Simulation summary

In2PAs in No. 115, uniaxial [100] strain of +2% by DFT (PBE) -> energy relative to the unstrained cell 2.231 meV/atom, uniaxial stress, positive in tension 1.423 GPa
GaAlS3 in No. 8 by DFT (PBE) (remark: doubtful) -> hole mass (harmonic mean over directions) 1.077 m_e
MgCd2Zn2O5 in No. 12 by DFT (PBE) (remark: doubtful: the gap is so narrow that the bands may be inverted) -> hole mass (harmonic mean over directions) 1.132 m_e
Ba2SrV6O15 in No. 5 by r2SCAN meta-GGA -> largest spin moment on one atom 0.960 μB
rock-salt HfN in Fm-3m by PET-OMat-S (machine-learned potential) -> volume 11.6 Å³ per atom [experimental value: volume = 11.53 Å³/atom (diffraction)]
Cu3Au-type PdAu3 by SevenNet-l3i5 (machine-learned potential) -> formation energy -0.09 eV per atom [experimental value: PdAu3 (alloy, Fm-3m): formation enthalpy = -32 kJ/mol (298 K, direct reaction calorimetry)]
Ag2ZnSnS4 in I-42m, +5.4% shear strain between [110] and [001] by HSE06 hybrid DFT -> calculated band gap 1.19 eV
Cs4N3Cl3 in No. 8 by DFT (PBEsol) -> volume 35.8 Å³ per atom
Mg2SiO4 in P-3m1 by MACE-MPA-0 (machine-learned potential) -> formation energy -2.90 eV per atom [experimental value: Mg2SiO4 (forsterite, Pnma): formation enthalpy = -2173 kJ/mol (298.15 K)]
La4N3F3 in No. 10, -4.5% (001) biaxial strain, out-of-plane dimension fixed by HSEsol -> calculated smallest direct gap 2.036 eV
HgSnSe3 in No. 156, uniaxial [11-20] strain of +1.2% by r2SCAN+D3(BJ) -> density of states within about 0.2 eV of the Fermi level 0.454 states/eV per atom
NiWO4 in P2/c by DFT (PBE) -> lattice constant a 4.615 Å, lattice constant b 5.713 Å, lattice constant c 4.964 Å, density 7.779 g/cm³, mean distance to the nearest neighbour 1.897 Å, β of the conventional cell 90.11 ° [experimental value: a = 4.6, b = 5.666, c = 4.912 Å (powder X-ray diffraction, on the paper's own axes)]